Relaxed structures from a DFT study of interstitial B in AlSb (F-43m)

They can include metastable forms and reference structures, such as a clean host or a free molecule. Learned potentials proposed many of the starting structures, and made any amorphous part.

A periodic cell (Al27BSb27, charge -2, net moment 1 μB), relaxed in DD-RSH-CAM with forces of up to 0.12 eV/Å left:
55
Lattice="9.2372 0 -9.2372 0 9.2372 -9.2372 9.2372 9.2372 0" pbc="T T T"
Al 9.472 9.551 -18.061
Sb 14.18 13.996 -17.054
Sb 17.023 17.069 -16.888
B 10.421 10.647 -16.534
Al 11.931 9.534 -15.602
Al 12.115 14.93 -15.601
Al 9.214 6.167 -15.365
Al 9.159 11.806 -15.313
Al 15.267 18.316 -15.314
Sb 13.662 16.648 -13.968
Sb 10.741 7.824 -13.93
Sb 13.764 10.78 -13.942
Sb 10.572 13.693 -13.815
Sb 16.926 13.822 -13.843
Sb 7.5 10.614 -13.691
Al 12.274 18.298 -12.367
Al 15.431 9.36 -12.339
Al 6.092 12.306 -12.254
Al 12.271 12.297 -12.316
Al 15.337 15.357 -12.31
Al 9.151 9.114 -12.223
Al 9.257 15.41 -12.246
Sb 10.891 4.756 -11.063
Sb 4.677 10.558 -10.861
Sb 13.911 7.766 -10.824
Sb 10.751 10.707 -10.766
Sb 7.711 13.839 -10.765
Sb 7.732 7.474 -10.658
Sb 17.031 10.781 -10.666
Sb 13.818 13.808 -10.74
Sb 10.704 17.032 -10.628
Al 6.167 3.07 -9.191
Al 3.076 6.182 -9.226
Al 6.181 9.094 -9.197
Al 12.306 9.176 -9.222
Al 9.246 12.279 -9.219
Al 9.348 5.843 -9.145
Sb 11.145 3.357 -7.999
Sb 10.779 7.577 -7.71
Sb 7.717 10.696 -7.698
Sb 13.85 10.714 -7.674
Sb 10.763 13.859 -7.679
Sb 4.486 7.788 -7.615
Sb 7.713 4.473 -7.534
Al 6.12 6.165 -6.187
Al 9.251 9.131 -6.164
Al 6.177 12.271 -6.185
Al 12.304 12.281 -6.16
Sb 4.613 4.613 -4.633
Sb 7.673 7.678 -4.586
Sb 10.779 10.704 -4.629
Al 3.137 6.351 -3.272
Al 9.265 12.275 -3.081
Al 3.695 3.494 -0.606
Al 6.377 6.362 -0.061

A periodic cell (Al27BSb27, charge -3), relaxed in DD-RSH-CAM:
55
Lattice="9.2372 0 -9.2372 0 9.2372 -9.2372 9.2372 9.2372 0" pbc="T T T"
Al 9.632 9.627 -18.032
Sb 14.39 14.348 -17.228
Sb 17.152 17.17 -16.884
Sb 12.133 12.14 -16.659
B 10.573 10.583 -16.45
Al 14.836 12.186 -15.665
Al 12.203 14.826 -15.7
Al 11.896 9.329 -15.419
Al 9.327 11.886 -15.408
Al 18.334 15.316 -15.351
Al 15.3 18.34 -15.349
Sb 16.689 13.672 -14.016
Sb 13.642 16.683 -14.028
Sb 10.665 7.615 -13.811
Sb 13.743 10.637 -13.775
Sb 7.596 10.68 -13.814
Sb 10.653 13.746 -13.809
Al 12.306 6.186 -12.351
Al 18.366 12.313 -12.385
Al 15.281 15.293 -12.41
Al 12.304 18.374 -12.396
Al 9.116 9.126 -12.255
Al 15.436 9.308 -12.255
Al 12.23 12.232 -12.268
Al 9.327 15.427 -12.254
Sb 10.743 4.646 -10.904
Sb 4.645 10.738 -10.892
Sb 7.562 7.551 -10.766
Sb 13.867 7.747 -10.815
Sb 7.753 13.88 -10.818
Sb 10.679 10.688 -10.715
Sb 13.795 13.792 -10.746
Sb 17.069 10.753 -10.64
Sb 10.766 17.076 -10.644
Al 6.18 3.067 -9.214
Al 9.186 6.055 -9.238
Al 3.064 6.17 -9.221
Al 6.061 9.168 -9.237
Al 12.28 9.162 -9.197
Al 9.153 12.28 -9.189
Sb 10.757 7.555 -7.686
Sb 7.547 10.747 -7.69
Sb 13.842 10.732 -7.685
Sb 10.721 13.853 -7.684
Sb 7.764 4.487 -7.587
Sb 4.483 7.759 -7.601
Al 6.161 6.161 -6.182
Al 9.173 9.17 -6.195
Al 12.277 12.284 -6.165
Sb 4.604 4.615 -4.64
Sb 7.685 7.678 -4.558
Sb 10.718 10.732 -4.644
Al 6.171 3.082 -3.099
Al 3.669 3.663 -0.484
Al 6.596 6.593 -0.222

A periodic cell (Al27BSb27, charge -2, atomic moments summing to 0.4 μB), relaxed in r2SCAN+rVV10 with forces of up to 0.12 eV/Å left:
55
Lattice="9.2372 0 -9.2372 0 9.2372 -9.2372 9.2372 9.2372 0" pbc="T T T"
Sb 16.949 16.928 -16.984
Sb 10.498 10.904 -16.774
Sb 13.734 14.17 -16.806
Al 6.195 9.219 -15.4
Sb 10.86 7.694 -14.07
Sb 16.821 13.676 -14.146
Sb 13.827 10.772 -13.989
Sb 10.716 13.925 -13.776
Sb 7.622 10.747 -13.74
Sb 13.906 17.037 -13.747
Al 15.47 15.274 -12.484
Al 9.336 9.15 -12.447
Al 12.339 12.31 -12.387
Al 9.203 15.448 -12.189
Al 3.508 9.463 -11.989
Al 5.988 11.925 -12.005
Sb 10.673 4.685 -10.984
Sb 7.86 7.508 -10.965
Sb 13.841 7.714 -10.854
B 5.049 10.419 -10.923
Sb 10.799 10.758 -10.858
Sb 16.911 10.784 -10.847
Sb 7.614 13.776 -10.762
Sb 13.877 13.862 -10.844
Sb 10.88 17.043 -10.756
Al 6.247 9.155 -9.739
Al 9.234 0.047 -9.263
Al 9.283 6.124 -9.262
Al 15.357 6.187 -9.271
Al 12.333 9.249 -9.271
Al 9.266 12.277 -9.267
Al 15.396 12.32 -9.271
Al 3.111 6.154 -9.248
Sb 4.307 11.108 -8.961
Al 11.743 3.641 -8.864
Sb 7.781 10.58 -7.878
Sb 4.763 7.692 -7.846
Sb 7.689 4.635 -7.713
Sb 10.785 7.714 -7.719
Sb 13.879 10.772 -7.706
Sb 10.829 13.806 -7.726
Al 5.961 12.102 -6.629
Al 3.148 9.311 -6.458
Al 9.229 15.323 -6.216
Al 3.108 3.064 -6.106
Al 6.126 6.121 -6.145
Al 9.311 9.265 -6.134
Al 9.041 3.146 -5.96
Al 12.252 6.366 -5.952
Sb 7.72 7.687 -4.645
Sb 4.727 4.486 -4.511
Sb 10.926 10.695 -4.5
Al 3.107 6.163 -3.209
Al 6.134 9.254 -3.179
Al 9.179 12.28 -3.246
